First-principles data

formula, space group, system, theory, computed band gap [eV], lab value
monoclinic AgHgS, C2/m, -, DD-r²SCANH with spin-orbit coupling, 1.94, -
orthorhombic Ca2CdSb2, Pnma, -, G0W0 with spin-orbit coupling, 1.13, -
YHf3N4, P63/mmc, -, PBEsol, 0.00, -
double perovskite Ba2InTaO6, -, start: r²SCAN, GW (G₀W₀@r²SCAN), 6.38, -
triclinic Ba5BiIr4O18, P1, -, r²SCANh, 1.39, -
triclinic Ag3TeS, P-1, -, HSE06, 0.00, -
tetragonal Sc3Ru2Zn, P4/mmm, -, r²SCAN, 0.00, -
α-SnSe, Pnma, -, G0W0 with spin-orbit coupling, 1.28, "band gap 0.99 eV (orthorhombic (GeS-type, Pnma), single crystal, 20 K, x-polarised optical absorption)"
orthorhombic Y4AgS2, Cmcm, -, HSE06, 0.00, -
Y2ZnSe4, Fd-3m, -, HSE06, 1.08, -
tetragonal ordered Mg0.4Hg0.2Zn0.4Se, I-4m2, -, DD-r²SCANH with spin-orbit coupling, 2.23, -
Al2Te4O11, P21/c, -, HSE06, 4.07, -
LuIn3Al8P12, P1, -, DD-RSH-CAM with spin-orbit coupling, 2.49, -
trigonal Sb4SiTe7, P-3m1, -, HSE06, 0.28, -
cubic LaMn3Rh4O12, Im-3, -, HSE06, 2.44, -
Na2ZrO3, C2/c, -, HSE06, 5.44, -